First-principles data

compound  space group  case  functional  result  experiment
NbVO₄  I4̄m2  -  PBE  density 4.645 g/cm³; mean distance to the nearest neighbour 1.987 Å; lattice constant a 3.884 Å; lattice constant c 9.850 Å; mean distance from the V site to its 6 nearest neighbours 2.020 Å  -
antimony trisulfide  Pnma  -  PBE+D3(BJ)  density 4.819 g/cm³; mean distance to the nearest neighbour 2.544 Å; lattice constant a 11.16 Å; lattice constant b 3.841 Å; lattice constant c 10.92 Å; mean distance from the S site to its first shell of neighbours 2.754 Å  density = 4.6 g/cm³ (black, 298 K), a = 11.334 Å (powder XRD, on the paper's own axes)
Mn₂AlC₂  Cmmm  -  PBE  density 5.876 g/cm³; mean distance to the nearest neighbour 1.983 Å; lattice constant a 2.601 Å; lattice constant b 12.80 Å; lattice constant c 2.731 Å; mean distance from the C site to its 2 nearest neighbours 1.601 Å  -
La2RuAlO6  Fm-3m  -  LDA  density 7.505 g/cm³; mean distance to the nearest neighbour 2.027 Å; lattice constant a 7.630 Å; mean distance from the Ru site to its 6 nearest neighbours 1.971 Å  -
LaNi₂Si₂  I4/mmm  -  PBEsol  density 6.516 g/cm³; mean distance to the nearest neighbour 2.490 Å; lattice constant a 4.078 Å; lattice constant c 9.574 Å; mean distance from the Si site to its 5 nearest neighbours 2.371 Å  a = 4.112, c = 9.712 Å (polycrystal, Guinier powder X-ray diffraction)
Cr3Si-type Nb₃Si  -  -  PBE  density 7.638 g/cm³; mean distance to the nearest neighbour 2.630 Å; lattice constant a 5.110 Å; mean distance from the Si site to its 12 nearest neighbours 2.856 Å  a = 5.091 Å (A15); Nb3Si (Ni3P type): density = 7.3 g/cm³
Ta₄AlC₃ MAX phase  -  -  PBE  density 12.64 g/cm³; mean distance to the nearest neighbour 2.282 Å; lattice constant a 3.137 Å; lattice constant c 24.26 Å; mean distance from the Ta site to its first shell of neighbours 2.213 Å  density = 12.92 g/cm³ (α, theoretical density from lattice parameters), a = 3.112, c = 24.111 Å (293 K, diffraction)
WC₂  P6₂22  -  PBEsol  density 13.21 g/cm³; mean distance to the nearest neighbour 2.146 Å; lattice constant a 4.071 Å; lattice constant c 5.461 Å; mean distance from the C site to its 14 nearest neighbours 2.405 Å  -
HfTiSSe₃  P3m1  -  PBE+D3(BJ)  density 6.319 g/cm³; mean distance to the nearest neighbour 2.563 Å; lattice constant a 3.577 Å; lattice constant c 11.75 Å; mean distance from the Ti site to its 6 nearest neighbours 2.511 Å  -
Fe4Co3Pd  P4/mmm  P4/mmm order with 50% unlike pairs  PBEsol  density 9.084 g/cm³; mean distance to the nearest neighbour 2.451 Å  -
Ti₂Nb₃VN₆  P3m1  -  PBEsol  density 7.223 g/cm³; mean distance to the nearest neighbour 2.123 Å; lattice constant a 3.006 Å; lattice constant c 14.97 Å; mean distance from the V site to its 6 nearest neighbours 2.082 Å  -
TaAg  Cmmm  -  PBEsol  density 14.09 g/cm³; mean distance to the nearest neighbour 2.721 Å; lattice constant a 3.223 Å; lattice constant b 4.386 Å; lattice constant c 4.819 Å; mean distance from the Ta site to its 14 nearest neighbours 2.997 Å  -